At the rVV10 level, In3Ga3SeS2Te3 (space group P1) shows a volume of 29 Å³ per atom.

At the r²SCAN+rVV10 level, Ba3ZrSnPbO9 (space group P3m1) (remark: doubtful: the cell and its end members may not have kept one structure) shows an energy of mixing from Ba3Zr2PbO9 and Ba3Sn2PbO9 in the P-3m1 structure of -11.15 meV/atom.

At the AM05 level, Sc2O (space group P-3m1) shows a density of states within about 0.2 eV of the Fermi level of 0.878 states/eV per atom and a mean Fermi velocity of 2.467 10⁵ m/s.

At the DFT-PBEsol level, tetragonal GeSi2 (space group I-4m2, #119) (-2% (001) biaxial strain) shows a lowest optical phonon at the zone centre (negative if imaginary) of 86.54 cm⁻¹, a mean lattice thermal conductivity at 300 K of 64.59 W/(m K), a lattice thermal conductivity across the c axis at 300 K of 67.03 W/(m K) and a mean lattice thermal conductivity at 300 K with a single isotope of each element of 72.40 W/(m K).

At the DFT-HSE06 level, tetragonal Ca2Sr2Sb2S (space group I4/mmm, #139) (keeping the Sr2Ca2Bi2S lattice) shows a lowest optical phonon at the zone centre (negative if imaginary) of 43.86 cm⁻¹.

According to DFT-r2SCAN, zinc-blende BiIn has a volume of 39 Å³ per atom. Measurements on BiIn (P4/nmm) find a volume of 29.88 Å³/atom (diffraction).

According to r²SCAN+SOC, tetragonal Mg5AgLa (space group P4/mmm, #123) has a volume of 26 Å³ per atom.

According to PET-OMAD-S+D3(BJ) (machine-learned potential), ZnO (+1% [1-100] uniaxial strain, lateral dimensions fixed) (remark: without LO-TO splitting) has a highest zone-center phonon of 530 cm⁻¹. In experiments on ZnO (P63mc), the highest zone-centre phonon is 552 cm⁻¹ (the silent B1 mode, at 10 K, by inelastic neutron scattering, on a single crystal).

According to mBJ, triclinic ordered AgZnInTe0.5Se2.5 (space group P1, #1) has a theoretical band gap of 1.0 eV.

At the optPBE-vdW level, zinc-blende HgTe (+3% [111] uniaxial strain) shows an energy relative to the unstrained cell of 4.336 meV/atom and a uniaxial stress, positive in tension of 1.279 GPa.

According to vdW-DF-C09, monoclinic SnAu2S3 (space group Cc, #9) has a formation energy of -0.1 eV per atom.

At the DFT (LDA) level, VRuCo2 (space group P4/mmm) shows a lowest optical phonon at the zone centre (negative if imaginary) of 176.8 cm⁻¹.